Calculated properties

GeBi2Te4, 2D sheet, uniaxial ΔL/L0 = -0.5% along the in-plane direction orthogonal to a shortest lattice vector / GGA-PBEsol (remark: doubtful) / conduction band minimum below the vacuum level 4.39 eV
rhombohedral InGa4P4Sb [R3m, No. 160], uniaxial strain ε = +0.5% along [0001] / GGA-PBEsol / a-axis lattice constant 3.999 angstrom / c 49.42 angstrom / density ρ 4.654 g/cm³ / average nearest-neighbor distance 2.403 angstrom / shortest In–X distance (X in the first shell) 2.499 angstrom / maximum first-shell In–neighbour separation r_max 2.548 angstrom
monoclinic tantalum niobium oxide (TaNbO5) [Pm, No. 6] / rSCAN (remark: doubtful: it includes the strain energy of another functional's geometry) / ΔEf -2.93 eV atom⁻¹
orthorhombic zirconium molybdenum ruthenium silicide (Zr2MoRu3Si3) [Amm2, No. 38], ε_biax = +0.75% in the (001) plane / r²SCAN / DOS within ~0.2 eV of EF 0.561 states/eV per atom / elastic strain energy 1.940 meV/atom / mean in-plane normal stress in the tension-positive convention 2.683 GPa
tetragonal barium iron tin oxide (Ba2FeSnO6) [P4/mmm, No. 123] / GGA-PBEsol / density ρ 6.902 g/cm³ / average nearest-neighbor distance 2.127 angstrom / a-axis lattice constant 4.054 angstrom / c 7.979 angstrom / mean distance d_avg of the 12 nearest atoms from the Ba site 2.852 angstrom
trigonal SnSi5C6 [P3m1, No. 156] / GFN1-xTB (tight binding) / reciprocal of the direction-averaged inverse hole effective mass 1.073 m_e
Ba3VMn2O9 [R-3m] / PBE+U / highest spin moment of any atom 3.580 Bohr magnetons
pyrite-type CdS2, uniaxially strained by +3% along [111], zero transverse strain / optB88-vdW / elastic strain energy 5.568 meV/atom / uniaxial stress σ (positive in tension) 2.680 GPa
rhombohedral Cs3RbClI3 [R-3m, No. 166] / GGA-PBEsol / effective mass of electrons 0.35 m_e
rhombohedral indium gallium sulfide (InGaS3) [R3c, No. 161] / MACE-MPA-0 (machine-learned potential) / K0 59 GPa
orthorhombic ordered Sn0.25Si0.75O2 [Immm, No. 71], ε_biax = -2% in the (001) plane / GGA-PBE / mean atomic volume 8.9 Å³/atom
monoclinic Sn3GeSi2N8 [C2, No. 5], uniaxially strained by +1.6% along [010], zero transverse strain / HSE06@PBE / computed direct gap Eg,dir 2.128 eV
rhombohedral ordered TiGe0.25Si0.75 [R3, No. 146] / vdW-DF-C09 / mean atomic volume 15.3 Å³/atom
orthorhombic GeHfO4 [Cmmm, No. 65] / AM05 / computed bandgap energy 1.62 eV
monoclinic BaPI [Cc, No. 9] / LDA / computed bandgap energy 0.18 eV
tetragonal ordered Mg0.25Zn0.75O [I-42m, No. 121], ε_biax = -1.5% in the (001) plane / SevenNet-l3i5 (machine-learned potential) / mean atomic volume 12.3 Å³/atom
γ-CuBr, uniaxial strain ε = +0.8% along [110] / GFN1-xTB (tight binding) / mean atomic volume 24.5 Å³/atom; vs measured: unstrained CuBr (F-43m): volume 23.09 Å³/atom (diffraction)
monoclinic Zr4Ni4GeSi3 [Pm, No. 6] / MACE-MPA-0 (machine-learned potential) / mean atomic volume 15.3 Å³/atom
Ti4Co7Al6 [Im-3m] / MACE-MPA-0 (machine-learned potential) / longitudinal sound speed in the polycrystalline material 6.448 km/s / speed of sound (shear waves, polycrystal) 3.171 km/s / elastic Debye temperature θD 445.7 K
GaAlAs2 [P3m1] / GGA-PBEsol (remark: without LO-TO splitting) / maximum zone-center phonon frequency (no LO-TO splitting) 377 cm^-1
gamma′-Fe4C, FM / SCAN / magnetic moment per atom 2.08 μB/atom
monoclinic gallium aluminum phosphide (Ga5AlP6) [Cm, No. 8], ε_biax = -1% in the (001) plane / GGA-PBEsol / reciprocal of the direction-averaged inverse hole effective mass 0.236 m_e / elastic strain energy 2.695 meV/atom / mean in-plane normal stress in the tension-positive convention -2.028 GPa
tetragonal W2Si3C5 [I-4m2, No. 119] / r²SCAN / mean atomic volume 11.4 Å³/atom
indium arsenide (InAs), ε_biax = -2% in the (001) plane / revPBE+D3(BJ) / mean atomic volume 27.9 Å³/atom; vs measured: unstrained InAs (F-43m): volume 27.79 Å³/atom (diffraction)